Within r²SCAN+D3(BJ), hexagonal copper monoselenide (CuSe) in P6₃mc is found to have a formation energy of -0.14 eV per atom. Measurements on CuSe (P63/mmc) find a formation enthalpy of -39.6 kJ/mol, or -0.205 eV per atom (at 298 K, by calorimetry).